Computed values

PET-OMat-S (machine-learned potential) gives tetragonal Mn$_2$Zr in I4/mmm (remark: without LO-TO splitting) a highest zone-center phonon frequency of 259 cm-1. rVV10 gives Sn2SSe3 in P-3m1 (remark: without LO-TO splitting) a highest zone-center phonon frequency of 264 cm-1. PET-MAD-S 1.6 (machine-learned potential) gives tetragonal ordered CsLiSe$_{0.5}$Te$_{0.5}$ in P4mm (remark: without LO-TO splitting) a highest zone-center phonon frequency of 319 cm-1. HSEsol gives trigonal silicon carbide in P3m1 (biaxially strained by -1.5% in the (11-20) plane) (remark: without LO-TO splitting) a highest zone-center phonon frequency of 998 cm-1. In the lab, unstrained SiC (3C (zinc blende), F-43m) shows a highest zone-centre phonon of 797.5 cm⁻¹ (292 K, FTIR reflectance). DFT-PBEsol gives orthorhombic CuMo$_2$Nb in Ama2 (remark: without LO-TO splitting) a highest zone-center phonon frequency of 290 cm-1. PET-OMAD-S (machine-learned potential) predicts that tetragonal Hg$_3$BeS$_4$ in I-42m (biaxially strained by -1% in the (001) plane) (remark: without LO-TO splitting) has a highest zone-center phonon frequency of 511 cm-1. DFT-r2SCAN predicts that NbCu5 in F-43m (at 6 GPa) (remark: without LO-TO splitting) has a highest zone-center phonon frequency of 414 cm-1. PET-OMAD-S (machine-learned potential) gives rhombohedral ZnHg$_2$PbTe$_4$ in R3m (remark: without LO-TO splitting) a highest zone-center phonon frequency of 171 cm-1. DFT-HSE06 gives tetragonal Pt$_5$IrNb$_2$ in I4/mmm (uniaxial strain ∥ [100]: -3%) (remark: without LO-TO splitting) a highest zone-center phonon frequency of 199 cm-1. optB88-vdW gives zinc-blende CdTe in F-43m (+3% shear strain between [001] and [110]) (remark: doubtful: the differences between the cells may be largely numerical noise or rounding; without LO-TO splitting) a highest zone-center phonon frequency of 134 cm-1. When unstrained CdTe (F-43m) is measured, the highest zone-centre phonon is 141 cm⁻¹ (Raman scattering). DFT-r2SCAN predicts that rhombohedral IrKSe$_2$ in R3m (remark: without LO-TO splitting) has a highest zone-center phonon frequency of 217 cm-1. HSE12s gives orthorhombic PtTa in Cmcm (remark: without LO-TO splitting) a highest zone-center phonon frequency of 192 cm-1. PET-OMat-S (machine-learned potential) predicts that hexagonal CuNi$_2$Ru in P-6m2 (biaxially strained by +1% in the (11-20) plane) (remark: without LO-TO splitting) has a highest zone-center phonon frequency of 262 cm-1. DFT-r2SCAN predicts that monoclinic ZnSnSeTe in Pm (remark: without LO-TO splitting) has a highest zone-center phonon frequency of 235 cm-1. optPBE-vdW predicts that AgHg2BSe4 in I-4 (remark: without LO-TO splitting) has a highest zone-center phonon frequency of 500 cm-1. PET-OMAD-S (machine-learned potential) predicts that Ti2NbMoN2 in Imm2 (remark: without LO-TO splitting) has a highest zone-center phonon frequency of 674 cm-1. DFT-PBEsol predicts that rhombohedral ordered AlP$_{0.75}$Sb$_{0.25}$ in R3m (uniaxial strain ∥ [0001]: +2.4%) (remark: without LO-TO splitting) has a highest zone-center phonon frequency of 420 cm-1. DFT-r2SCAN gives orthorhombic ZnPd$_4$La in Cmmm (biaxially strained by -1.5% in the (100) plane) (remark: without LO-TO splitting) a highest zone-center phonon frequency of 256 cm-1. PET-OMAD-S (machine-learned potential) predicts that CrB-type NiZr (remark: without LO-TO splitting) has a highest zone-center phonon frequency of 218 cm-1. DFT-PBEsol predicts that WPt5 in P-62m (at 4.5 GPa) (remark: without LO-TO splitting) has a highest zone-center phonon frequency of 195 cm-1. PET-OMat-S (machine-learned potential) predicts that tetragonal InNb$_5$ in P4/mmm (+3.6% biaxial strain parallel to (001), zero out-of-plane strain) (remark: without LO-TO splitting) has a highest zone-center phonon frequency of 194 cm-1. DFT-PBEsol predicts that monoclinic La$_2$Ag$_2$ON$_3$ in Pm (remark: without LO-TO splitting) has a highest zone-center phonon frequency of 510 cm-1. DFT-HSE06 gives C49 zirconium disilicide (under 12 GPa) (remark: without LO-TO splitting) a highest zone-center phonon frequency of 492 cm-1. DFT-PBEsol predicts that cubic AlCoIrTi in F-43m (remark: without LO-TO splitting) has a highest zone-center phonon frequency of 330 cm-1. SevenNet-0 (machine-learned potential) predicts that kesterite ZnAg$_2$SiS$_4$ (remark: without LO-TO splitting) has a highest zone-center phonon frequency of 437 cm-1. r²SCAN+D3(BJ) gives La2SeF2Cl2 in R-3m (-2.4% uniaxial strain along [1-100]) (remark: without LO-TO splitting) a highest zone-center phonon frequency of 344 cm-1. DFT-r2SCAN predicts that orthorhombic tungsten diphosphide (biaxially strained by +2% in the (100) plane) (remark: without LO-TO splitting) has a highest zone-center phonon frequency of 514 cm-1. As measured, unstrained WP2 (Cmc21) has a highest zone-centre phonon of 550 cm⁻¹ (single crystal, Raman scattering). PET-OMAD-S (machine-learned potential) predicts that tetragonal Ag$_2$Y in I4/mmm (remark: without LO-TO splitting) has a highest zone-center phonon frequency of 177 cm-1. rVV10 gives rhombohedral NbBSe in R-3m (uniaxial strain ∥ [1-100]: -0.75%) (remark: without LO-TO splitting) a highest zone-center phonon frequency of 648 cm-1. DFT-PBEsol gives tetragonal ZnHg$_2$Be$_2$S$_5$ in I-4m2 (uniaxial strain ∥ [110]: -3.6%) (remark: without LO-TO splitting) a highest zone-center phonon frequency of 575 cm-1. PET-OMat-S (machine-learned potential) predicts that trigonal Zn$_2$HgCd$_3$Te$_6$ in P3m1 (under 1.5 GPa) (remark: without LO-TO splitting) has a highest zone-center phonon frequency of 184 cm-1. DFT-HSE06 predicts that rhombohedral Zn$_4$BeS$_3$Te$_2$ in R3m (biaxially strained by +2% in the (10-10) plane) (remark: without LO-TO splitting) has a highest zone-center phonon frequency of 504 cm-1.